First-principles data

1T-chromium ditelluride, atomically thin sheet, 1 layer by revPBE -> density of states within about 0.2 eV of the Fermi energy 0.580 states/eV per atom, spin polarisation of the electronic states near the Fermi level 66.19 %, largest local spin magnetic moment μ$_{spin}$ 2.684 Bohr magnetons
SnSi$_{5}$ (P3m1), Mg atom occupying a Si lattice site (site 2 of 5), 1 in 20 by DFT (PBE) -> energy of substitution 1.28 eV
Co$_{2}$Al$_{5}$ (P6$_{3}$/mmc), Si atom occupying an Al lattice site (next to 10 Al and 3 Co), 1 in 20 by DFT-LDA (remark: doubtful: it includes the strain energy of another functional's geometry) -> energy of substitution 0.39 eV
W$_{5}$Mo (Cmmm), (010) surface, 6.8 Å film by DFT (PBE) -> density of states within about 0.2 eV of the Fermi energy 0.941 states/eV per atom
TiMoS2Se2 (P3m1), Cl substituting for S (next to 3 Mo), 1 in 8 by rVV10 -> energy of substitution 0.44 eV
wolfram (W), (110) surface, 6.7 Å film by AM05 -> density of states within about 0.2 eV of the Fermi energy 0.869 states/eV per atom
Ta$_{6}$SnPb (Pm$\bar{3}$) by DFT (PBEsol) -> heat of formation 0.08 eV per atom
TiSiC2 (Cm), As substituting for C (site 3 of 10), 1 in 20 by revPBE (remark: doubtful: it includes the strain energy of another functional's geometry) -> energy of substitution 2.31 eV
bismuth monophosphide (BiP) (R3m), (11$\bar{2}$0) surface, 6.1 Å film by DFT (PBEsol) -> ionization energy 4.60 eV
alpha-titanium(II) oxide by DFT (PBEsol) -> cell length a 9.213 Å, b-axis length 4.125 Å, unit cell dimension c 5.763 Å, crystal density 5.073 g/cm³, mean distance to the closest neighbouring atom 2.020 Å, lattice parameter β (conventional cell) 107.4 deg; vs lab value: a = 9.342 Å (polycrystal, powder XRD, on the paper's own axes), density = 4.93 g/cm³ (α, monoclinic, theoretical density)
rock-salt ZnO (Fm-3m), (110) surface, 9.1 Å film by HSE06 hybrid DFT -> ionization energy 6.14 eV; vs lab value: ZnO (P63mc): ionisation energy = 7.82 eV (photoemission threshold)
Cd$_{2}$MgS$_{3}$ (P3m1) by DFT (PBEsol) -> cell length a 4.086 Å, unit cell dimension c 9.974 Å
Sc$_{3}$In$_{2}$N$_{5}$ (C2/m), Ca atom occupying a Sc lattice site (site 1 of 2), 1 in 9 by DFT (PBEsol) -> cell length a 10.59 Å, b-axis length 3.245 Å, unit cell dimension c 7.909 Å, average of the 6 shortest interatomic distances from the doping site 2.365 Å, relative variation of the volume per atom 1.542 %
AlBNP (P3m1), (11$\bar{2}$0) surface, 6.3 Å film by DFT (PBEsol) -> ionization energy 5.32 eV
In2SeS (R3m), Br substituting for S (site 2 of 2), 1 in 8 by DFT-LDA (remark: doubtful: the moment doesn't fit the electron count, so bands are partly filled on this k-mesh) -> total spin moment m$_{s}$ of the cell 0.556 Bohr magnetons, largest local spin magnetic moment μ$_{spin}$ 0.074 Bohr magnetons
SbVS4 (P2/m), sheet, 1 layer by PBE+D3(BJ) (remark: doubtful) -> theoretical bandgap 0.00 eV
MoAl2 (P4/mmm), neutral Al-on-Mo antisite, 36-atom cell by DFT (PBE) -> average displacement of first-nearest-neighbor atoms away from the defect site 0.026 Å, largest host-atom relaxation distance 0.089 Å
Ti$_{3}$CN$_{2}$ (Cmmm) by PET-MAD-S 1.6 (machine-learned potential) -> volume per atom 9.8 Å³ per atom
Li4Cd2SiGeO8 (Pm), neutral Cd vacancy (site 1 of 2), 32-atom cell by DFT (PBE) -> total spin moment m$_{s}$ of the cell 2 Bohr magnetons, largest local spin magnetic moment μ$_{spin}$ 0.327 Bohr magnetons
CuSn$_{4}$ (Ccce) by DFT (PBEsol) -> density of states within about 0.2 eV of the Fermi energy 0.431 states/eV per atom, G$_{VRH}$ 17.63 GPa, isotropic Young's modulus in the Voigt–Reuss–Hill (VRH) scheme 48.29 GPa, isotropic Poisson ratio (VRH) 0.369, isotropic aggregate V$_{P}$ 3.332 km/s, transverse sound velocity v$_{t}$ of the polycrystalline aggregate 1.517 km/s
Ta$_{5}$NbC$_{6}$ (Pmmm) by vdW-DF2 -> density of states within about 0.4 eV of the Fermi energy 0.344 states/eV per atom
spinel MgRh$_{2}$O$_{4}$ by HSE06 hybrid DFT (remark: doubtful: the step to a band edge, which was taken from another method's bands, may not hold here) -> theoretical bandgap 3.15 eV
MgCdZn$_{4}$O$_{6}$ (P3m1), neutral Zn vacancy (site 1 of 4), 36-atom cell by DFT (PBE) -> average displacement of first-nearest-neighbor atoms away from the defect site 0.310 Å, largest host-atom relaxation distance 0.400 Å
body-centered cubic gold, (110) surface, 9.2 Å film by EAM (force field) -> γ$_{surf}$ 0.81 J m-2; vs lab value: Au (Fm-3m): mean surface energy = 1.41 J/m² (at melting point, in vacuum, zero creep)
Hf$_{2}$CN (P$\bar{3}$m1) by DFT-LDA -> heat of formation -1.49 eV per atom
GeSnO4 (Cmmm) by SevenNet-l3i5+D3(BJ) (machine-learned potential) -> volume per atom 11.0 Å³ per atom
YTaSi2 (Pmc21), Hf substituting for Ta, 25% Hf by LDA+SOC -> density of states within about 0.4 eV of the Fermi energy 0.369 states/eV per atom
SnCuO$_{2}$ (P4mm), atomically thin sheet, 2 layers by PBE+D3(BJ) -> energy of cleavage 0.39 J m-2
Sc$_{3}$InN$_{4}$ (P4/mmm), (110) surface, 9.1 Å film by DFT-LDA -> ionization energy 4.12 eV
Ni$_{2}$Pd$_{2}$GeSi$_{3}$ (Pm) by DFT (PBEsol) -> crystal density 7.451 g/cm³, mean distance to the closest neighbouring atom 2.347 Å, cell length a 5.398 Å, b-axis length 3.421 Å, unit cell dimension c 5.880 Å, lattice parameter β (conventional cell) 90.06 deg
HfZr2N3 (P21/m), neutral Zr-on-Hf antisite, 24-atom cell by r2SCAN meta-GGA -> density of states within about 0.4 eV of the Fermi energy 0.305 states/eV per atom
WMoSe$_{4}$ (P$\bar{6}$m2), neutral interstitial Cu atom, 24-atom cell, from the pure elements by r2SCAN meta-GGA (remark: doubtful: it includes the strain energy of another functional's geometry) -> formation enthalpy 2.19 eV